Computed values

With r2SCAN meta-GGA, we obtain for Sc3ZrN (space group P3m1) a cell volume per atom of 19.2 Å³/atom. With r2SCAN meta-GGA, we obtain for Sr3LaWN5 (space group P-1) a cell volume per atom of 18.1 Å³/atom. Calculations on Y3Fe2Co4Si6 (space group C2/m) with r2SCAN meta-GGA yield a cell volume per atom of 14.7 Å³/atom. With r2SCAN+rVV10, we obtain for FeInIrS5 (space group P3m1) a cell volume per atom of 19.0 Å³/atom. Calculations on MgMoCo (space group Pnma) with r2SCAN meta-GGA yield a cell volume per atom of 15.2 Å³/atom. Calculations on GaGeSi2N5 (space group Cm) with r2SCAN meta-GGA yield a cell volume per atom of 11.5 Å³/atom. Calculations on InVO4 (space group P3_121) with r2SCAN meta-GGA yield a cell volume per atom of 16.7 Å³/atom. In experiments on InVO4 (Cmcm), the volume is 13.53 Å³/atom (diffraction). Calculations on SnGeO (space group C2/m) with r2SCAN+rVV10 yield a cell volume per atom of 18.9 Å³/atom. With r2SCAN meta-GGA, we obtain for BaZnSnSe4 (space group Fdd2) a cell volume per atom of 30.6 Å³/atom. With r2SCAN meta-GGA, we obtain for Sc3NbN4 (space group I4/mmm) a cell volume per atom of 11.0 Å³/atom. Calculations on CuCdAlTe3 (space group P2221) (no spin) with r2SCAN+rVV10 yield a cell volume per atom of 29.4 Å³/atom. With r2SCAN meta-GGA, we obtain for La2FeSn4 (space group Amm2) a cell volume per atom of 27.1 Å³/atom.